Calculated properties

Formula & Symmetry & Case & Theory & Cell volume per atom [Å³/atom] & expt. \\
\hline
InSbS$_{2}$ & R3m & +0.75% biaxial strain in the (0001) plane & rVV10 & 26.8 & - \\
Cu$_{3}$AsS$_{4}$ & P$\bar{4}$3m & -2% biaxial strain in the (111) plane & PBEsol & 17.5 & unstrained Cu3AsS4 (Pmn21): volume 18.37 Å³/atom (diffraction) \\